Calculated properties

- magnesium germanium diarsenide [P-4m2, tetragonal]: PBEsol formation energy from the elements -0.2 eV per atom
- Er₂SbSe [R-3m, rhombohedral]: PBEsol formation energy from the elements -1.6 eV per atom
- AgCu₂Zn [P4/mmm, tetragonal]: OFR2 formation energy from the elements 0.0 eV per atom
- C₃₄H₂₄O₂ [C2/c, monoclinic]: HSE06+D3(BJ) formation energy from the elements 0.0 eV per atom
- Cu2ZnSnS4 [I-4]: r2SCAN-L (remark: doubtful: it includes the strain energy of another functional's geometry) formation energy from the elements -0.6 eV per atom [experiment: formation enthalpy = -0.606 eV per atom (at 298 K, by reaction calorimetry from simple sulphides)]
- NiAs-type IrSn [P63/mmc]: RPA@r2SCAN formation energy from the elements -0.3 eV per atom
- Au₉CrSc₂ [P4/mmm, tetragonal]: PET-OMat-S (machine-learned potential) formation energy from the elements -0.3 eV per atom
- Bi₂Ti₆P [P-62m, hexagonal]: SCAN+rVV10 formation energy from the elements -0.6 eV per atom
- Li₂Ba₂AsBi [Amm2, orthorhombic]: PET-OMAD-S (machine-learned potential) formation energy from the elements -0.9 eV per atom
- ThLi₂As₂ [P-3m1, trigonal]: r2SCAN formation energy from the elements -1.2 eV per atom
- VKCl₆ [F-43m, cubic]: HSE06 formation energy from the elements -1.3 eV per atom
- Cd₃Ti₅ [Cmmm, orthorhombic]: HSE06 formation energy from the elements 0.1 eV per atom
- ditantalum pentoxide [I4/mmm, tetragonal]: LDA (remark: doubtful: it includes the strain energy of another functional's geometry) formation energy from the elements -3.0 eV per atom [experiment: Ta2O5 (phase not stated): formation enthalpy = -2060 kJ/mol]
- BeCdMg₄S₆ [P2/m, monoclinic]: MACE-MPA-0 (machine-learned potential) formation energy from the elements -1.1 eV per atom
- CoRh₂MgC [P4/mmm, tetragonal]: PBEsol formation energy from the elements -0.2 eV per atom
- RuWO4 [I41md]: PBEsol formation energy from the elements -1.7 eV per atom
- VMo2 [P21/m]: RPA@r2SCAN formation energy from the elements -0.1 eV per atom
- HgGeBi₂ [I-42d, tetragonal]: MACE-MPA-0 (machine-learned potential) formation energy from the elements 0.2 eV per atom
- Al₂Zn₂S₂Se₃ [P-3m1, trigonal]: HSE06+D3(BJ) formation energy from the elements -0.9 eV per atom
- MgSr₄O₅ [I4/m, tetragonal]: MACE-MPA-0 (machine-learned potential) formation energy from the elements -2.7 eV per atom
- Mg₂Fr₄Se₃S [Cm, monoclinic]: MS2 (remark: doubtful: it includes the strain energy of another functional's geometry) formation energy from the elements -1.3 eV per atom
- FePd [Pm-3m]: vdW-DF-cx (remark: not the ground state) formation energy from the elements 0.1 eV per atom
- CuCNTe [P6₃mc, hexagonal]: PBEsol formation energy from the elements 0.4 eV per atom
- Zn₂HgMg₂Te₅ [I-4m2, tetragonal]: r2SCAN+D4 (remark: doubtful: it includes the strain energy of another functional's geometry) formation energy from the elements -0.7 eV per atom